Mn2Al3Si3O14H3 [P21/m] | AM05 (remark: in its own antiferromagnetic order) | net magnetic moment 0.00 μB/atom
Bi2Ge3O9 [P63/m] | HSE06 | volume 15.4 Å³/atom; vs observed: volume 14.86 Å³/atom (diffraction)
1T-NiTe2 [P-3m1] | r2SCAN | longitudinal speed of sound 3.08 km/s | transverse speed of sound 1.64 km/s | Debye temperature 169 K
orthorhombic Ruddlesden–Popper La4310 [Cmce] | RPBE | volume 12.8 Å³/atom; vs observed: volume 12.16 Å³/atom (diffraction)
Ti3Nd2BaO10 [P21/m] | LDA (remark: it relaxed far from the starting structure) | volume 12.5 Å³/atom; vs observed: volume 12.99 Å³/atom (diffraction)
alpha-SnSe [Pnma] | r2SCAN | electronic permittivity 13.2; vs observed: electronic permittivity 16 (single crystal, along c, 295 K, far-infrared reflectance)
sodium chloride, with r2SCAN cell and atomic positions | CAM-B3LYP | calculated band gap 9.51 eV; vs observed: band gap 8.97 eV
B1 holmium nitride | r2SCAN (remark: 4f levels left out) | calculated band gap 0.45 eV; vs observed: HoN (Fm-3m): smallest direct gap 1.48 eV (film, optical spectroscopy)